ZnBi2F8 (space group C2/m, No. 12) by HSE => calculated smallest direct gap 6.244 eV
AgInS2 (100) (space group Pmn21, No. 31), 10.3 Å film by r2SCAN+D4 => calculated smallest direct gap 1.209 eV [experimental value: bulk AgInS2 (chalcopyrite, I-42d): band gap 1.9 eV (298 K, low-temperature form)]
SnS2 (110) (space group I-42d, No. 122), 8.1 Å film by HSE => calculated smallest direct gap 2.791 eV [experimental value: bulk SnS2 (CdI2 type (C6), P-3m1): smallest direct gap 2.88 eV (direct transition, optical absorption)]
Ca2Ti2SnO8 (space group C2/m), (100) surface, 10.4 Å film by r²SCAN => calculated smallest direct gap 3.407 eV
ordered Si0.5Ge0.5 (010) (space group P21/m, No. 11), 7.8 Å film, hydrogen-capped by HSE => calculated smallest direct gap 1.794 eV
vacancy-ordered double perovskite Cs2TeBr6 (space group Fm-3m), (111) surface, 18.8 Å film by OFR2 => calculated smallest direct gap 2.353 eV
KCaBrI2 (space group P21/m, No. 11) by HSE03 => calculated smallest direct gap 4.845 eV
ordered In0.4Ga0.2Al0.4Sb (100) (space group I-4m2, No. 119), 4.5 Å film by GGA-PBEsol => calculated smallest direct gap 0.730 eV
LiAlSe2 (010) (space group Pna21, No. 33), 16.5 Å film by HSEsol => calculated smallest direct gap 3.940 eV [experimental value: bulk LiAlSe2 (Pna21): band gap 3.6 eV (powder, optical band gap)]
GaAlB2P4 (space group Cm), (010) surface, 7.0 Å film by BEEF-vdW => calculated smallest direct gap 1.097 eV
PbO2 (100) (space group Pnma, No. 62), 8.1 Å film by HSEsol+SOC => calculated smallest direct gap 1.053 eV
Zr2SSe3 (space group Pmn21), sheet, 4 layers by HSE06+D3 => calculated smallest direct gap 1.087 eV